Calculations on Cd6 S1 Te6 Zn1 in Cm, No. 8 with HSE06@PBE yield a calculated minimum vertical band gap of 1.410 eV.
Calculations on ZrSe2 in P42/nmc with r²SCAN+D3(BJ) yield a calculated minimum vertical band gap of 0.837 eV. When ZrSe2 (P-3m1) is measured, the smallest direct gap is 1.61 eV.
Calculations on O2 Sn1 in Fd-3m, No. 227 with HSE06@PBE yield a calculated minimum vertical band gap of 3.507 eV. In experiments on O2 Sn1 (rutile, P42/mnm), the band gap is 3.7 eV.
With B3LYP, we obtain for FeTeSe in Pmn21 a calculated minimum vertical band gap of 1.930 eV.
With GW (G0W0@LDA), we obtain for alpha-CsPbBr3 a calculated minimum vertical band gap of 2.449 eV.
Calculations on β-MoSi2 in P6222 with rSCAN yield a calculated minimum vertical band gap of 0.640 eV.
With PBEsol+D3(BJ), we obtain for ordered AlTe0.25Se0.25S0.5 in P3m1, No. 156 (+2% uniaxial strain along [11-20]) (remark: doubtful: the gap is so narrow that the bands may be crossed or inverted) a calculated minimum vertical band gap of 0.760 eV.
With GW (G0W0@PBEsol), we obtain for ordered Cd0.5Zn0.5S in P3m1, No. 156 (+2% biaxial strain in the (0001) plane) a calculated minimum vertical band gap of 2.374 eV.
With PBEsol0, we obtain for Ge1 O6 Zr2 in C2, No. 5 a calculated minimum vertical band gap of 6.918 eV.
With PBEsol0, we obtain for ordered PbZr0.5Ti0.5O3 in Pmm2, No. 25 a calculated minimum vertical band gap of 4.376 eV.
Calculations on ordered AlP0.4As0.6 in I-4m2, No. 119 with hybrid DFT (HSE06) yield a calculated minimum vertical band gap of 2.288 eV.
Calculations on ordered Si0.5Sn0.25Ge0.25 in P31m, No. 157 (-3% biaxial strain in the (0001) plane) with DFT-PBE (remark: doubtful: the gap is so narrow that the bands may be crossed or inverted) yield a calculated minimum vertical band gap of 0.615 eV.